DFT results

| Formula | Symmetry | System | Method | Remark | Result | expt. |
|---|---|---|---|---|---|---|
| AlBP2 | P3m1 | - | HSE06 | - | calculated direct gap E_g,dir 1.697 eV | - |
| Si2CN4 | Aea2 | - | GFN1-xTB (tight binding) | - | calculated direct gap E_g,dir 4.053 eV | - |
| SbInO3 | R3c | - | EV93 | - | calculated direct gap E_g,dir 3.638 eV | - |
| Mg2Si2PSbAs2 | C2 | - | vdW-DF3-opt1 | - | calculated direct gap E_g,dir 0.972 eV | - |
| Al5C3N | P63mc | biaxial ε_∥ = -1%, (0001) plane | Hartree-Fock | - | calculated direct gap E_g,dir 8.996 eV | - |
| CsIrTe2 | P63/mmc | - | DSH | - | calculated direct gap E_g,dir 1.716 eV | - |
| MgAl2Se4 | R-3m | - | HSE06+D3(BJ) | - | calculated direct gap E_g,dir 2.153 eV | - |
| Zn2STe | R3m | - | PBE0-1/3 | - | calculated direct gap E_g,dir 2.468 eV | - |
| Zr3SSe5 | P3m1 | at 2 GPa | HSE06+D3(BJ) | - | calculated direct gap E_g,dir 1.334 eV | - |
| TeO3 | R-3c | -1.5% axial strain in the [0001] direction | HSE06 | - | calculated direct gap E_g,dir 3.037 eV | - |
| HIrS2 | P3m1 | - | evGW0@r2SCAN | - | calculated direct gap E_g,dir 2.769 eV | - |
| Ga2CO | R-3m | - | HSE06 | - | calculated direct gap E_g,dir 0.225 eV; arithmetic mean of the Voigt and Reuss shear moduli 78.37 GPa; Young's modulus (Voigt–Reuss–Hill average) 206.0 GPa; second-order elastic constant C11 315.8 GPa; second-order elastic constant C12 164.6 GPa; second-order elastic constant C13 81.65 GPa | - |
| CaSnF6 | P312 | at 4 GPa | DD-RSH-CAM | - | calculated direct gap E_g,dir 12.69 eV | - |
| SiC | P42/mnm | -2% axial strain in the [100] direction | evGW@r2SCAN | - | calculated direct gap E_g,dir 3.941 eV | unstrained SiC (3C, F-43m): smallest direct gap 6.0 eV (298 K) |
| Na2SnMg2Te4 | C2/m | - | Hartree-Fock | - | calculated direct gap E_g,dir 6.118 eV | - |
| GaAl3As2PSb | Pm | under biaxial strain of +1% in the (001) plane, other dimensions fixed | LDA | doubtful: the gap is so narrow that the bands may be crossed or inverted | calculated direct gap E_g,dir 0.104 eV | - |
| BaMoO4 | I41/amd | - | DD-r2SCANH | - | calculated direct gap E_g,dir 7.025 eV | BaMoO4 (scheelite, I41/a): optical gap 4.47 eV (powder, ball-milled 30 min at 850 rpm, crystallite size 27 nm, UV-Vis absorption) |
| K2ZnPbO4 | P2/m | on the lattice of K2CdPbO4 | GW (G₀W₀@r2SCAN) | - | calculated direct gap E_g,dir 2.229 eV | - |
| N | C2/c | under 8 GPa pressure | HISS | - | calculated direct gap E_g,dir 9.935 eV | N2 (Pa-3): optical gap 8.5 eV (film, 6 K, VUV absorption) |
| K2SiGeH6 | Pm | - | HSE06 | - | calculated direct gap E_g,dir 3.179 eV | - |
| InGaS2 | P21/m | biaxial ε_∥ = +0.8%, (010) plane | r2SCANh | - | calculated direct gap E_g,dir 2.083 eV | - |
| CdHg3Te4 | I-42m | keeping the MgHg3Te4 lattice | HSE06 | - | calculated direct gap E_g,dir 0.309 eV | - |
| SrZnC2O6 | R-3 | biaxial ε_∥ = -0.75%, (10-10) plane | BEEF-vdW | - | calculated direct gap E_g,dir 4.620 eV | - |
| cubic perovskite SrSiO3 | - | under 10 GPa pressure | r²SCAN | - | calculated direct gap E_g,dir 5.100 eV | - |